Calculated properties

- BiSb3Te6 (Cm, no. 8), ultrathin sheet, 1L nanosheet: HSE06 hybrid DFT ionization potential 5.3 eV
- HfSeS (Cm, no. 8), ultrathin sheet, 1L nanosheet: DFT-LDA ionization potential 6.1 eV
- ordered InSe0.5S0.5 (P6_3mc, no. 186), ultrathin sheet, 2-layer slab: PW91 (remark: doubtful) ionization potential 5.8 eV
- zinc-blende ZnS (F-43m), (110) surface, 15.1 Å film: DFT (PBE) ionization potential 6.0 eV; vs experiment: ionisation energy = 7.5 eV ((110) face, photoemission)
- Al2NP(11-20) (R3m, no. 160), film thickness 6.9 Å: PBEsol+D3(BJ) ionization potential 5.3 eV
- ferroelectric lithium niobate(11-20) (R3c, no. 161), film thickness 5.2 Å: HSE06@PBE ionization potential 7.5 eV
- In2GaP3(010) (Imm2, no. 44), film thickness 12.1 Å: WC ionization potential 5.0 eV
- wurtzite aluminum nitride(10-10), film thickness 16.1 Å: PBE+D3 ionization potential 5.5 eV; vs experiment: AlN (P63mc): ionisation energy = 9.5 eV (air-exposed epitaxial film, unchanged after sputter and anneal, synchrotron ARUPS)